Simulation summary

Calculations on Cu [Fm-3m] with optB86b-vdW yield a bulk modulus of 149 GPa. When Cu (Fm-3m) is measured, the bulk modulus is 140 GPa (293 K, soft).

With PBEsol, we obtain for Cd1 La1 Li1 Sb2 [Pmmm] a bulk modulus of 53 GPa.

Calculations on O9 S1 W2 [Cmmm] with PET-OMat-S (machine-learned potential) yield a bulk modulus of 160 GPa.

Calculations on wurtzite BP [P63mc] with r2SCAN+rVV10 yield a bulk modulus of 173 GPa. Measurements on BP (F-43m) find a bulk modulus of 172 GPa.

Calculations on In2 Pt1 [I4/mcm] (in the PtTl2 lattice) with r2SCAN yield a bulk modulus of 55 GPa.

Calculations on face-centered cubic Pt with PBEsol yield a bulk modulus of 292 GPa. Experiment gives it a bulk modulus of 278.3 GPa (300 K).

With LDA, we obtain for cubic YSn3 (in the YPb3 lattice) a bulk modulus of 43 GPa.

Calculations on Li1 Ru1 Zn2 [Fm-3m] with PET-OMAD-S (machine-learned potential) yield a bulk modulus of 121 GPa.

Calculations on half-Heusler LuNiBi with r2SCAN yield a bulk modulus of 94 GPa.

With MACE-MPA-0 (machine-learned potential), we obtain for As3 Ga2 N1 Sc2 [I4/mmm] a bulk modulus of 92 GPa.

Calculations on rocksalt InN with LDA yield a bulk modulus of 190 GPa. When InN (Fm-3m) is measured, the bulk modulus is 170 GPa (rocksalt).

Calculations on ordered CdS0.5Se0.5 [P3m1] with PBE yield a bulk modulus of 48 GPa.

With SevenNet-0 (machine-learned potential), we obtain for Ru3Ni2 [P4/mmm] a bulk modulus of 251 GPa.

Calculations on Mo3 Nb1 [Cmmm] with SevenNet-l3i5 (machine-learned potential) yield a bulk modulus of 242 GPa.

With PET-MAD-S 1.6 (machine-learned potential), we obtain for C1 N2 V1 W2 [Cm] a bulk modulus of 304 GPa.

Calculations on wurtzite AlSb [P63mc] (on the lattice of GaSb) with PBE (remark: doubtful) yield a bulk modulus of 51 GPa. In the lab, unstrained AlSb (F-43m) shows a bulk modulus of 58.17 GPa.

Calculations on L12 Pt3In [Pm-3m] with LDA yield a bulk modulus of 245 GPa.

Calculations on NaCl-type YAs with LDA yield a bulk modulus of 90 GPa.

Calculations on C1 Hf5 N4 [R-3m] with PET-MAD-S 1.6 (machine-learned potential) yield a bulk modulus of 224 GPa.

With EAM (force field), we obtain for Al7 Co1 [Cmmm] a bulk modulus of 86 GPa.

Calculations on BaScGeH [P-6m2] with PBEsol yield a bulk modulus of 50 GPa.

With SevenNet-0 (machine-learned potential), we obtain for Cu1 Mo9 Ti2 [C2/m] a bulk modulus of 216 GPa.

Calculations on Rb4 S4 Sn1 [P-43m] with PET-MAD-S 1.6 (machine-learned potential) yield a bulk modulus of 17 GPa.

With PET-MAD-S 1.6 (machine-learned potential), we obtain for C2 Lu6 Pb1 Zn1 [P4/mmm] a bulk modulus of 93 GPa.